First-principles data

orthorhombic chloryl fluoride (space group P212121) | r²SCAN+D4 | net magnetic moment μ 0.00 μB per atom
monoclinic ordered Bi2Se1.5S1.5 (space group P21/m) | DFT-HSE06 | computed bandgap 1.67 eV
CsLi3Cl4 (space group I-4m2) | DFT-r2SCAN | computed smallest direct band-gap energy Eg,dir 6.19 eV
rhombohedral mercury selenide (space group R-3) | r²SCAN+rVV10 | theoretical density 7.19 g/cc | energy above the lowest-energy combination of other phases 96 meV/atom | E_coh 1.88 eV per atom; vs measured: HgSe (F-43m): cohesive energy = 344 kJ/mol (heats of formation); HgSe (cubic, F-43m): density = 8.21 g/cm³ (298 K)
orthorhombic thallium manganese oxide TlMnO3 (space group Pnma) | r²SCAN+U | formation energy from the elements -1.42 eV per atom
tetragonal intermetallic Gd2Ni2Pb (space group P4/mbm) | DFT-r2SCAN | largest site-resolved magnetic moment 7.09 μB | spontaneous magnetization 1.63 T | abs(P(EF)) 35 % | energy by which FM order is favored over the best competing order 0.0 meV per magnetic atom
CsCl-type RuSi (space group Pm-3m) | DFT-PBE | incompressibility 255 GPa
monoclinic bismuth tungstate (space group C2/m) | DFT-r2SCAN | theoretical density 9.31 g/cc | energy above the lowest-energy combination of other phases 22 meV/atom | E_coh 5.11 eV per atom; vs measured: Bi2WO6 (Pca21): density = 9.5 g/cm³
tetragonal barium magnesium silicide BaMgSi (space group P4/nmm) | DFT-r2SCAN | average volume per atom 28.4 A^3/atom; vs measured: volume = 27.88 Å³/atom (diffraction)
hexagonal niobium palladium boride Nb2PdB6 (space group P6/mmm) | DFT-r2SCAN | average volume per atom 9.3 A^3/atom
ZrSeS (space group P3m1) | G0W0 from r²SCAN | computed direct–fundamental quasiparticle gap difference (G₀W₀, electron–hole interaction neglected) 0.69 eV
Mn2Ni4SnSb (space group R-3m) | DFT-r2SCAN | average volume per atom 13.7 A^3/atom